formula, space group, case, method, remark, result, observed
Ag2CdSnSe2S2, C2, -, HSE06, -, calculated smallest valence-to-conduction band separation at the same k-point 1.02 eV, -
hexagonal InGaO3, P63/mmc, -, "HSE06 with spin-orbit coupling where it matters, at 300 K", -, electron density-of-states effective mass (HSE06) 0.24 m_e, -
orthorhombic CsCuAl2Se4, "Ima2, #46", -, HSEsol, -, formation energy per atom -1.04 eV/atom, -
monoclinic Ag8V7PoF48, "C2/m, #12", -, r2SCAN, -, volume per atom 15.3 Å³/atom, -
ilmenite NaBiO3, "R-3, #148", -, HSE06, -, volume per atom 14.4 Å³/atom, volume 14.30 Å³/atom (diffraction)
monoclinic Al2SnO4, "Cm, #8", -, r2SCAN, -, net spin moment 0.00 μB/atom, -
rhombohedral Hf8C5, "R-3m, #166", -, r2SCAN, -, formation energy per atom -0.87 eV/atom, -
monoclinic Co3Pt, "P2/m, #10", -, r2SCAN, -, volume per atom 12.1 Å³/atom, -
orthorhombic CaGa2O4, "Pna21, #33", (110) surface plane, r2SCAN, may be polar, specific surface energy 1.31 J/m², -
Ca2WTeO8, I-4, -, r2SCAN, -, formation energy per atom -2.39 eV/atom, -
rhombohedral LiSn4Se8, "R3m, #160", -, r2SCAN, -, shear modulus G 16 GPa; modulus of elasticity 41 GPa, -
hexagonal LaF3, "P63/mmc, #194", -, r2SCAN+D4, -, volume per atom 12.7 Å³/atom, volume 13.70 Å³/atom (diffraction)
hollandite-type IrO2, -, -, r2SCAN, -, formation energy per atom -0.80 eV/atom, IrO2 (P42/mnm): formation enthalpy -242.7 kJ/mol (298.15 K)
monoclinic Cu2HgSnSeS3, "Cm, #8", (100) surface plane, r2SCAN, -, specific surface energy 0.42 J/m², -
VGeSi, P4/nmm, -, r2SCAN, -, formation energy per atom -0.22 eV/atom, -
orthorhombic Sc3B5O12, "Pmna, #53", -, r2SCAN, -, net spin moment 0.00 μB/atom, -